We ran GFN1-xTB (tight binding) on 24R-SiC (space group R3m) (-1.5% biaxial strain in the (0001) plane, other dimensions held) and found that its calculated band gap E_g is 2.05 eV. In experiments on unstrained SiC (24R, R3m), the band gap is 2.73 eV (indirect, exciton energy gap (exciton binding energy not added), low temperature, optical absorption and luminescence).

When Y₂PbZrO₆ (space group R32, rhombohedral) is calculated with DFT-PBE, the calculated band gap E_g is 1.99 eV.

We ran rev-vdW-DF2 on ZB InP (+1% biaxial strain in the (001) plane) and found that its calculated band gap E_g is 0.29 eV. As measured, unstrained InP (F-43m) has a band gap of 1.35 eV (300 K).

We ran DFT-PBEsol on an isolated sheet of VTeSe and found that its calculated band gap E_g is 0.00 eV.

When MgAl₄GeN₆ (space group Cm, monoclinic) is calculated with PBE0@PBE, the calculated band gap E_g is 5.29 eV.

We ran AM05 on HfC (space group Fm-3m, cubic) (on the lattice of TaC) and found that its calculated band gap E_g is 0.00 eV.

When ilmenite-type CaSnO₃ is calculated with HSE06@PBE, the calculated band gap E_g is 4.72 eV. Experiment gives CaSnO3 (R-3) a band gap of 4.4 eV (powder, optical absorption).

When an isolated sheet of NbOI₂ is calculated with DFT (LDA) (remark: doubtful), the calculated band gap E_g is 0.59 eV.

When CsGaRe2O6 (space group P4/mmm) (+3.38% shear strain between [100] and [001]) is calculated with RPBE, the calculated band gap E_g is 0.00 eV.

When NiWO₄ (space group P2/c, monoclinic) (-1% biaxial strain in the (100) plane) is calculated with DFT-PBEsol, the calculated band gap E_g is 0.30 eV. In the lab, unstrained NiWO4 (wolframite, P2/c) shows a band gap of 2.97 eV.

When tetragonal PbTiO₃ (space group P4mm, tetragonal) is calculated with PBEsol+U, the calculated band gap E_g is 2.13 eV.

We ran rev-vdW-DF2 on CrSe₂ (space group P-3m1, trigonal) (-3% biaxial strain in the (0001) plane) and found that its calculated band gap E_g is 0.00 eV. As measured, CrSe2 (1H (trigonal prismatic) monolayer, P63/mmc) has a band gap of 0.75 eV (monolayer, film, nanostructure, scanning tunneling spectroscopy).

We ran HSE06@PBE on NaAg2PS4 (space group I-4) and found that its calculated band gap E_g is 2.64 eV.

When Nb2S3Se (space group P3m1) (+2% biaxial strain in the (0001) plane) is calculated with PBE+D3(BJ), the calculated band gap E_g is 0.00 eV.

When Sr4As2O (space group I4/mmm) (+3% uniaxial strain along [110]) is calculated with DFT (LDA), the calculated band gap E_g is 1.01 eV.

We ran GFN1-xTB (tight binding) on ordered Ge₀.₆Si₀.₄ (space group R-3m, rhombohedral) (+2.4% biaxial strain in the (0001) plane, other dimensions held) and found that its calculated band gap E_g is 0.26 eV. In experiments on Ge0.6Si0.4 (alloy, amorphous), the optical gap is 1.41 eV (film, hydrogenated alloy).

When a sheet of BiInS3 (on the lattice of BiInSe3) is calculated with HSE06+D4, the calculated band gap E_g is 1.82 eV.

We ran DFT-PBEsol on Zr₂O₃Se (space group Pmm2, orthorhombic) and found that its calculated band gap E_g is 1.20 eV.

We ran optB86b-vdW on MgScSe₂I (space group I-4m2, tetragonal) and found that its calculated band gap E_g is 1.74 eV.

When HfO2 (space group Pca21) (+1.5% shear strain between [100] and [010]) is calculated with DFT-PBEsol, the calculated band gap E_g is 4.41 eV. When unstrained HfO2 (amorphous) is measured, the band gap is 5.7 eV (electron energy loss spectroscopy).

When an isolated sheet of MgZnAsCl (-0.5% biaxial strain in its plane) is calculated with DFT-HSE06, the calculated band gap E_g is 1.49 eV.

When TaCl₂I₂ (space group Immm, orthorhombic) (+2.25% shear strain between [010] and [100]) is calculated with PBE0@PBE, the calculated band gap E_g is 2.62 eV.

When Li2GaAlO4 (space group C2/m) (+1.5% biaxial strain in the (010) plane) is calculated with DFT-PBEsol, the calculated band gap E_g is 4.50 eV.

We ran mBJ on ordered Cd₀.₅Zn₀.₅Te (space group P3m1, trigonal) (+0.75% biaxial strain in the (0001) plane) and found that its calculated band gap E_g is 1.78 eV.